Computed values

Formula & Space group & System & Functional & Remark & Result & observed \\
\hline
Rb$_2$CdF$_4$ & I4/mmm, tetragonal & - & PBEsol & without LO-TO splitting & highest-frequency Γ mode without LO–TO splitting 409 cm-1 & - \\
SrCd2F6 & P-31m & - & HSE06 & - & mass density 4.670 g/cc; mean nearest-neighbour (NN) spacing 2.265 Å; unit-cell parameter a 5.846 Å; lattice parameter c 5.123 Å; Cd–neighbour distance averaged over the 6 closest atoms 2.241 Å & - \\
CaIrSn & P4/nmm, tetragonal & - & HSE06 & without LO-TO splitting & highest-frequency Γ mode without LO–TO splitting 208 cm-1 & - \\
PdSnS$_4$ & C2/m, monoclinic & - & rev-vdW-DF2 & - & volume per atom 21 Å3/atom & - \\
NiPtF$_6$ & R$\bar{3}$, rhombohedral & (10$\bar{1}$0)-plane biaxial strain: -0.75% & HSE06 & - & net spin moment 0.2 μB per atom & unstrained NiPtF6 (LiSbF6 type, R-3): saturation moment per atom = 0.136 μB (4.2 K, magnetization vs 1/H) \\
Hf$_3$N$_4$ & C2/m, monoclinic & (001)-plane biaxial strain: -2.25% & r2SCAN & - & volume per atom 13 Å3/atom & unstrained Hf3N4 (I-43d): volume = 10.75 Å³/atom (diffraction) \\
B2 CoGa & - & shear strain of +4.5% between the [001] and [110] directions & r2SCAN & - & electronic density of states near the Fermi level (within about 0.2 eV) 0.624 states/eV per atom; average v$_F$ 2.618 10⁵ m/s; ΔE vs. the undeformed cell 8.980 meV per atom; shearing stress 5.610 GPa & - \\
In$_3$AlNSb$_3$ & Amm2, orthorhombic & - & PET-MAD-S 1.6 (machine-learned potential) & - & Θ$_D$ (elastic) 210.1 K & - \\